Calculated properties

Formula; Space group; System; Functional; Remark; Result; lab value
CaB6; Pm-3m; C substituting for B, 8.33% C; r²SCAN; -; "mean distance from the doped site to its 5 nearest neighbours 1.665 Å; change in volume per atom -3.500 %"; -
ordered Ta0.75Nb0.25C; Cmmm; neutral niobium on the tantalum site (site 1 of 2), 32-atom cell, chemical potentials of the pure elements; PET-OMat-S (machine-learned potential); -; formation energy 0.2 eV; -
CuSe2; Pnnm; sulfur replacing selenium, 6.25% S-doped; GGA-PBEsol; -; density of states within about 0.4 eV of the Fermi level 0.495 states/eV per atom; -
BN; P-6m2; ultrathin sheet, 2-layer stack; r²SCAN; -; theoretical smallest direct gap 5.219 eV; BN (hexagonal (layered), P63/mmc): smallest direct gap = 6.42 eV (film, 300 K, photocurrent excitation spectroscopy)
ordered Mg0.75Zn0.25O; R-3m; neutral vacant zinc site, 32 atoms/cell; AM05; -; "net spin moment of the cell 1.999 μB; largest spin moment on one atom 0.232 μB"; -
In3GaSe3S; P3m1; Pb substituting for Ga, 1 in 4; LDA; doubtful: it includes the strain energy of another functional's geometry; substitution energy 1.3 eV; -
YNbO4(001) surface; P2/c; 7.9 Å slab; GGA-PBEsol; -; electron affinity 3.6 eV; -
CuSn3O4; Pmm2; -; PBE+D3(BJ); -; "lattice constant a 3.942 Å; lattice constant b 7.423 Å; lattice constant c 4.687 Å"; -
ordered Ga0.5Al0.5N(11-20) surface; P3m1; 9.5 Å slab; PBEsol+D3(BJ); -; ionization potential 5.9 eV; -
Hg2ZnTe3(010) surface; Imm2; 13.8 Å slab; r²SCAN; -; ionization potential 5.2 eV; -
KSnAs; P6_3mc; neutral interstitial lithium atom, 24-atom cell, chemical potentials of the pure elements; GGA-PBEsol; -; formation energy 0.4 eV; -
Sc2ZrAs2Se2; Pmmm; Sn substituting for Sc (next to 4 As and 2 Se), under +4.5% of biaxial strain in the (010) plane ({001} on the underlying tetragonal axes), 25% Sn; GGA-PBEsol; -; "lattice constant a 5.318 Å; lattice constant b 5.576 Å; lattice constant c 5.607 Å; mean distance from the doped site to its 6 nearest neighbours 2.897 Å; change in volume per atom 0.605 %"; -
Sc2AlN3; Cmc21; (100) surface, 10.6 Å film; LDA; doubtful: it includes the strain energy of another functional's geometry; surface energy 1.8 J/m²; -
TlIn; R-3m; -; r²SCAN; -; density of states within about 0.4 eV of the Fermi level 0.475 states/eV per atom; -
Cs2SnBr2I4(110) surface; Imm2; 20.6 Å slab; GGA-PBE; -; surface energy 0.0 J/m²; -
Al2CS; R-3m; (11-20) surface, 8.0 Å film; GGA-PBEsol; doubtful; density of states within about 0.2 eV of the Fermi level 0.074 states/eV per atom; -
Mg3MnTe4; P-4m2; copper replacing manganese, substitution level 1/4; GGA-PBE; -; "net spin moment of the cell 3.998 μB; largest spin moment on one atom 4.155 μB"; -
Sn(100) surface; Imma; 5.8 Å slab; GGA-PBEsol; -; work function 4.0 eV; Sn (I41/amd): work function = 4.4 eV ((100) face)
Li3GaAl2O6; C2/m; neutral vacant oxygen site (next to 1 Al, 2 Ga and 3 Li), 36-atom cell, chemical potentials of the pure elements; PBE+D3; doubtful: it includes the strain energy of another functional's geometry; formation energy 5.4 eV; -
ordered In0.5Ga0.5P; Cm; -; PBE+D3; doubtful: it includes the strain energy of another functional's geometry; energy of mixing from GaP and InP in the P63mc structure 10.36 meV/atom; -
TeO3; Pnma; -; PBE+D3(BJ); doubtful: it includes the strain energy of another functional's geometry; formation energy -0.6 eV per atom; TeO3 (R-3c): formation enthalpy = -0.902 eV/atom (298 K)
InGaAlN3; Cm; lead replacing indium (site 2 of 2), substitution level 1/4; LDA; -; "theoretical widest gap near the Fermi level 0.646 eV; theoretical gap between filled and empty levels 0.000 eV"; -
ordered Zr0.75Ti0.25O2; I-42m; -; MS2; doubtful: it includes the strain energy of another functional's geometry; energy of mixing from ZrO2 and TiO2 in the P42/nmc structure -21.54 meV/atom; -
In2AlP2Sb; Imm2; (010) surface, 8.5 Å film; PW91; -; electron affinity 4.1 eV; -
C15 CaAl2; -; germanium replacing aluminum, substitution level 1/16; RPBE+D3; -; density of states within about 0.4 eV of the Fermi level 0.481 states/eV per atom; -
GeSb2Se2Te2; R3m; sheet, 1 layer; LAK; doubtful; electron affinity 4.9 eV; -
AuCuSn2(11-20) surface; P-6m2; 6.3 Å slab; r²SCAN; -; work function 4.3 eV; -
TaNbN2; Imm2; -; GGA-PBE; -; "lattice constant a 2.913 Å; lattice constant b 2.914 Å; lattice constant c 10.31 Å"; -
MoSeTe; Pnma; ultrathin sheet, 2-layer stack; r2SCAN+rVV10; doubtful; density of states within about 0.2 eV of the Fermi level 0.174 states/eV per atom; -
Ga2S2Se; Cc; -; GGA-PBEsol; -; formation energy -0.6 eV per atom; -
vacancy-ordered double perovskite Cs2PtI6; -; -; r²SCAN; -; "theoretical widest gap near the Fermi level 0.750 eV; theoretical gap between filled and empty levels 0.750 eV"; optical gap = 1.3 eV (powder, UV-vis-NIR with integrating sphere)
Ga2AlP2As(11-20) surface; P3m1; 7.8 Å slab; GGA-PBEsol; -; electron affinity 4.3 eV; -